[GGA-PBEsol] Ru2Nb2V3Ta (Fmmm): volume = 14.7 Å³/atom
[r2SCAN+D3(BJ)-ATM] MgPd2Cd (Fm-3m): volume = 16.2 Å³/atom
[vdW-DF3-opt1] SiC (P42/mnm), uniaxial strain ∥ [100]: -3%: volume = 10.7 Å³/atom [measured: unstrained SiC (R3m): volume 10.33 Å³/atom (diffraction)]
[r2SCAN+D3(BJ)-ATM] ordered In0.5Ga0.5BN2 (Amm2): volume = 9.2 Å³/atom
[GGA-PBEsol] Cu3Si (Pm-3m): volume = 11.5 Å³/atom
[PET-OMAD-S (machine-learned potential)] Zn2MgSe2Te (P3m1): volume = 25.6 Å³/atom
[vdW-DF2] SnAl2Se (I-42d), +2% biaxial strain parallel to (110): volume = 31.4 Å³/atom
[rMS-RPBEl] BiFrN2 (Fd-3m): volume = 29.2 Å³/atom
[GGA-PBEsol] FeBaAsO6 (P312) (remark: not the ground state): volume = 13.3 Å³/atom
[HSE12s] Cu2SrO3 (Pmmn), uniaxial strain ∥ [001]: -0.5%: volume = 13.1 Å³/atom
[r²SCAN] CdCu2SiS3Se (Cm): volume = 19.9 Å³/atom
[r²SCAN] cubic perovskite RuBaO3 (remark: doubtful): volume = 13.0 Å³/atom [measured: RuBaO3 (R-3m): volume 13.78 Å³/atom (diffraction)]